Simulation summary

compound & space group & case & functional & remark & result & experiment \\
\hline
Ba3Zr2O7 & I4/mmm & neutral O vacancy (site 2 of 3), 24-atom cell, from the pure elements & r2SCAN+rVV10 & doubtful: it includes the strain energy of another functional's geometry & defect formation energy 6.96 eV & - \\
CoNi5Cu2 & Pm & - & GGA-PBE & doubtful: it includes the strain energy of another functional's geometry & formation energy from the elements 0.05 eV/atom & - \\
WSnS2Se2 & P3m1 & neutral S vacancy (next to 3 W), 24-atom cell & GGA-PBE & - & DOS near EF (about ±0.4 eV) 0.352 states/eV per atom & - \\
Ge (germanium) & R-3m & under +1.6% of biaxial strain in the (111) plane & rev-vdW-DF2 & - & calculated ε(lowest unoccupied) − ε(highest occupied) 0.000 eV & - \\
LiAg & P4/mmm & - & r2SCAN+rVV10 & - & average volume per atom 15.2 Å3/atom & LiAg (Pm-3m): volume 15.90 Å³/atom (diffraction) \\
3R-MoSSe & R3m & sheet, 4 layers & PBE+D3(BJ) & - & nearest-neighbor distance averaged over all atoms 2.445 angstrom; z_max − z_min of the atomic positions 21.74 angstrom; mean interlayer d-spacing 6.165 angstrom & - \\
K3S2O & P3 & - & GGA-PBE & doubtful: the cell and its end members may not have kept one structure & excess enthalpy over a mechanical mixture of P-62m KS and P-62m KO -43.87 meV atom⁻¹ & - \\
CoFe & Cmmm & (0 1 0) face, 4.0 Å film & GGA-PBE & - & surface formation energy 2.19 J m⁻² & - \\
Zn2STe & P3m1 & - & Stillinger-Weber (force field) & - & highest Γ-point phonon frequency of the simulation cell 419.0 cm-1 & - \\
InAl3P4 & P3m1 & (11-20) face, 7.9 Å film & GGA-PBE & - & surface formation energy 0.68 J m⁻² & - \\
WMo3N4 & P-6m2 & neutral Mo vacancy (V_Mo) (site 2 of 2), 32-atom cell & GGA-PBEsol & - & average outward relaxation of the first-neighbor shell around the defect 0.003 angstrom; max. displacement of host atoms 0.099 angstrom & - \\
InAlPSb & R3m & - & PBEsol+D3(BJ) & doubtful: the gap is so narrow that the bands may be crossed or inverted & calculated min. direct gap 0.098 eV & - \\
In5Ga3Te8 & C2 & - & GGA-PBEsol & - & calculated band gap 0.00 eV & - \\
Ga2AsSb & R3m & - & GGA-PBEsol & - & DOS near EF (about ±0.4 eV) 0.050 states/eV per atom & - \\
zinc-blende SiGe & - & (1 1 0) face, 9.8 Å film, hydrogen-capped & HSEsol & - & VBM depth below vacuum 4.95 eV & - \\
IrPtGe2 & Pmc21 & (010) surface, 6.3 Å film & GGA-PBE & - & DOS near EF (about ±0.2 eV) 0.416 states/eV per atom & - \\